{"compound": "CoMnVSc (110)", "space_group": "P4mm, no. 99", "system": "8.3 Å thick film", "method": "AM05", "remark": "doubtful", "density of states within about 0.2 eV of the Fermi level [states/eV per atom]": 1.105}
{"compound": "Mg₄KAsO₃", "space_group": "P6̄m2, no. 187", "method": "WC", "hole mass (harmonic mean over directions) [m_e]": 0.780}
{"compound": "GaAl2N2As", "space_group": "I-4m2", "method": "PET-OMat-S (machine-learned potential)", "elastic constant C44 [GPa]": 80.98, "Poisson's ratio (Hill average)": 0.304, "Vickers hardness (empirical estimate) [GPa]": 8.118, "longitudinal speed of sound in a polycrystal [km/s]": 6.628, "transverse speed of sound in a polycrystal [km/s]": 3.519, "elastic Debye temperature [K]": 480.7}
{"compound": "SnTiS₃Se", "space_group": "P3m1, no. 156", "system": "Te_Se, on 1 of 4 sublattice sites", "method": "LDA", "remark": "doubtful: it includes the strain energy of another functional's geometry", "substitution energy [eV]": 0.43}
{"compound": "xenotime-type ScPO₄ (110)", "system": "9.4 Å thick film", "method": "PBE", "electron affinity [eV]": 3.75}
{"compound": "AlF3", "space_group": "Cmcm", "method": "PBE", "lattice constant a [Å]": 7.058, "lattice constant b [Å]": 12.22, "lattice constant c [Å]": 7.292, "experiment": "a = 6.931, b = 12.002, c = 7.134 Å (diffraction, on the paper's own axes)"}
{"compound": "Ti₂Hf₂CN₃", "space_group": "R3m, no. 160", "system": "neutral V_C, 32-atom host supercell, chemical potentials taken from the elemental phases", "method": "PET-OMat-S (machine-learned potential)", "formation energy [eV]": 1.51}
{"compound": "HfSiO₄", "space_group": "I4₁md, no. 109", "method": "PBE", "remark": "doubtful: it includes the strain energy of another functional's geometry", "energy of mixing from SiO2 and HfO2 in the P42/mnm structure [meV/atom]": 160.0}
{"compound": "ordered AlAs₀.₅P₀.₅", "space_group": "P4̄m2, no. 115", "system": "neutral V_P, 64-atom supercell", "method": "LDA", "mean outward shift of the defect site's first shell of neighbours [Å]": -0.188, "largest shift of a host atom [Å]": 0.206}
{"compound": "InAg", "space_group": "C2/m, no. 12", "method": "r2SCAN", "volume [Å³/atom]": 21.0}
{"compound": "Mg3ZnO4", "space_group": "P4/mmm", "system": "(110) surface, 6.3 Å film", "method": "r2SCAN+D4", "calculated smallest direct gap [eV]": 3.620}
{"compound": "Ba₅P₄ (001)", "space_group": "Pnma, no. 62", "system": "8.4 Å thick film", "method": "r2SCAN", "remark": "doubtful: it includes the strain energy of another functional's geometry", "surface energy [J/m2]": 0.43}
{"compound": "CuPt-ordered InP₀.₅As₀.₅", "system": "Pb_In (next to 3 As and 1 P), on 1 of 14 sublattice sites", "method": "r2SCAN", "calculated gap between filled and empty levels [eV]": 0.000}
{"compound": "Re₂NbTaSi₈", "space_group": "P1̄, no. 2", "method": "PBE", "density of states within about 0.4 eV of the Fermi level [states/eV per atom]": 0.210, "energy of mixing from NbReSi4 and TaReSi4 in the C2/m structure [meV/atom]": -0.195}
{"compound": "WMo2", "system": "(110) film, about 9 Å thick, with Re for the outermost Mo", "method": "LDA", "work function [eV]": 5.18}
{"compound": "Ni₂Co₂W₃Mn", "space_group": "Fmm2, no. 42", "method": "MACE-MPA-0 (machine-learned potential)", "shear modulus (Hill average) [GPa]": 98.29, "Young's modulus (Hill average) [GPa]": 258.8, "highest zone-centre vibration of the computed cell [cm⁻¹]": 238.7}
{"compound": "Al₂GaSb₃", "space_group": "P3m1, no. 156", "system": "Hg_Ga (site 1 of 2), on 1 of 6 sublattice sites", "method": "r2SCAN", "calculated widest gap near the Fermi level [eV]": 0.538, "calculated gap between filled and empty levels [eV]": 0.000}
{"compound": "NbTa₂N₃", "space_group": "Pmc2₁, no. 26", "method": "rSCAN", "density of states within about 0.4 eV of the Fermi level [states/eV per atom]": 0.112}
{"compound": "GaInSeTe", "space_group": "R3m, no. 160", "system": "two-dimensional crystal, number of layers: 3", "method": "PBE+D3(BJ)", "remark": "doubtful", "ionization potential [eV]": 4.74}
{"compound": "Sb₂OTe₂", "space_group": "C2/m, no. 12", "system": "two-dimensional crystal, 1-layer-thick film", "method": "PBE+D3(BJ)", "ionization potential [eV]": 4.54}
{"compound": "TaGe₂", "space_group": "P3₂12, no. 153", "system": "neutral Cᵢ, 27-atom supercell", "method": "PBEsol", "density of states within about 0.4 eV of the Fermi level [states/eV per atom]": 0.321}
{"compound": "SnMnCu₂", "space_group": "Cmcm, no. 63", "method": "WC", "remark": "doubtful: it includes the strain energy of another functional's geometry", "formation energy [eV/atom]": 0.08}
{"compound": "rock-salt HfN", "space_group": "Fm-3m", "system": "(001) surface, 6.8 Å film", "method": "PBEsol", "density of states within about 0.2 eV of the Fermi level [states/eV per atom]": 0.320}
{"compound": "ZrTa2C3", "space_group": "P-3m1", "system": "(10-10) surface, 5.5 Å film", "method": "PBE", "density of states within about 0.2 eV of the Fermi level [states/eV per atom]": 0.526}